{"formula": "Ba2SrTi3O9", "sg": "Pmm2", "case": "+1% uniaxial strain along [010]", "xc": "PBE", "remark": "without LO-TO splitting", "highest phonon wavenumber at q = 0 (without LO–TO splitting) [cm⁻¹]": 690}
{"formula": "chalcopyrite CuInS2", "sg": "I-42d", "case": "-2% biaxial strain in the (100) plane", "xc": "PBE", "total energy per atom referenced to zero strain [meV/atom]": 4.097, "mean in-plane stress σ_∥ (positive = tensile) [GPa]": -1.465}
{"formula": "Mn2PCl", "sg": "Cm", "case": "+2.4% biaxial strain in the (001) plane", "xc": "PBEsol", "distance from phosphorus to the furthest atom in its first coordination sphere [angstrom]": 2.314, "out-of-plane strain normal to (001) [%]": -0.328}
{"formula": "In3Ga2AlP6", "sg": "Cm", "case": "+0.75% biaxial strain in the (001) plane", "xc": "PET-OMAD-S (machine-learned potential)", "atomic volume [Å³ per atom]": 23}
{"formula": "Nb3B4 (niobium boride)", "sg": "Immm", "case": "biaxially strained by -3% in the (001) plane, cell otherwise fixed", "xc": "PET-OMAD-S (machine-learned potential)", "total energy per atom referenced to zero strain [meV/atom]": 37.29, "mean in-plane stress σ_∥ (positive = tensile) [GPa]": -20.82}
{"formula": "NbCrC", "sg": "P3m1", "xc": "SevenNet-l3i5 (machine-learned potential)", "softest optical mode frequency at q = 0 (negative if unstable) [cm⁻¹]": 155.7}
{"formula": "GaVC2 (gallium vanadium carbide)", "sg": "P63mc", "xc": "PET-OMAD-S (machine-learned potential)", "softest optical mode frequency at q = 0 (negative if unstable) [cm⁻¹]": 83.65}
{"formula": "Al5BP6", "sg": "Cm", "xc": "PET-OMat-S (machine-learned potential)", "atomic volume [Å³ per atom]": 19}
{"formula": "InN", "sg": "F-43m", "xc": "PBEsol", "atomic volume [Å³ per atom]": 16, "experimental value": "InN (P63mc): volume = 15.39 Å³/atom (diffraction)"}
{"formula": "Hf3Co4Ni2Si6 (hafnium cobalt nickel silicide)", "sg": "F222", "xc": "PBEsol", "lattice constant a [angstrom]": 5.219, "lattice constant b [angstrom]": 9.590, "lattice parameter c [angstrom]": 15.63, "density ρ [g/cc]": 8.974, "⟨d_NN⟩ [angstrom]": 2.345}
{"formula": "rutile SnO2", "sg": "P42/mnm", "xc": "SevenNet-l3i5+D3(BJ) (machine-learned potential)", "remark": "without LO-TO splitting", "highest phonon wavenumber at q = 0 (without LO–TO splitting) [cm⁻¹]": 744, "experimental value": "highest zone-centre phonon = 776 cm⁻¹ (rutile, single crystal, B2g, Raman)"}
{"formula": "WCrO6 (tungsten chromium oxide)", "sg": "Cmm2", "case": "+5.4% shear, axes [010] and [001]", "xc": "PBEsol", "CBM effective mass [m₀]": 0.92}
{"formula": "ScAlAs2 (scandium aluminum arsenide)", "sg": "P4/mmm", "xc": "r²SCAN", "average electron speed at the Fermi level [10⁵ m/s]": 6.426}
{"formula": "Rb2TeCl3Br3", "sg": "R3m", "case": "ε_[11-20] = +3%, uniaxial", "xc": "PBEsol", "lattice parameter c [angstrom]": 17.94, "density ρ [g/cc]": 3.655, "⟨d_NN⟩ [angstrom]": 2.845, "minimum first-shell coordination distance d_min of Cl [angstrom]": 2.541, "distance from chlorine to the furthest atom in its first coordination sphere [angstrom]": 2.546, "mean lateral strain ε_lat [%]": -0.781}
{"formula": "Hf2Pt2Se3S5", "case": "sheet, +1.5% biaxial strain in its plane", "xc": "PBEsol", "CBM effective mass [m₀]": 0.70}
{"formula": "In5PAs3Sb", "sg": "R3m", "xc": "HSE06", "computed band gap [eV]": 0.0}
{"formula": "Ni6MoSi6 (nickel molybdenum silicide)", "sg": "P6/mmm", "xc": "PBE", "atomic volume [Å³ per atom]": 12}
{"formula": "Ti2SiO6", "sg": "C222", "xc": "HSE06", "computed band gap [eV]": 5.3}
{"formula": "FeBr2", "case": "sheet", "xc": "MACE-MPA-0 (machine-learned potential)", "remark": "without LO-TO splitting", "highest phonon wavenumber at q = 0 (without LO–TO splitting) [cm⁻¹]": 199}
{"formula": "BaSrNiAsO6", "sg": "F-43m", "case": "uniaxial [001] strain of +3%, laterally clamped", "xc": "PBEsol", "total energy per atom referenced to zero strain [meV/atom]": 7.001, "uniaxial stress (+ tensile, − compressive) [GPa]": 6.039}
{"formula": "Ti3Zn intermetallic", "sg": "Pm-3m", "xc": "PBEsol", "atomic volume [Å³ per atom]": 16}
{"formula": "Sr2N (strontium nitride)", "sg": "R-3m", "xc": "PET-MAD-S 1.6 (machine-learned potential)", "formation energy [eV per atom]": -0.7}
{"formula": "LaTiAl2O6 (lanthanum titanium aluminum oxide)", "sg": "I-42m", "case": "under 1.5 GPa", "xc": "optB86b-vdW+U", "total magnetic moment per atom [μB per atom]": 0.1}
{"formula": "NbWS4 (niobium tungsten sulfide)", "case": "nanosheet, both in-plane lattice constants changed by +2%", "xc": "GFN1-xTB (tight binding)", "D(E) averaged from about 0.2 eV below to about 0.2 eV above E_F [states/eV per atom]": 0.884, "total energy per atom referenced to zero strain [meV/atom]": 8.064, "mean in-plane stress (σ_xx + σ_yy)/2 (negative in compression) [N/m]": 1.831}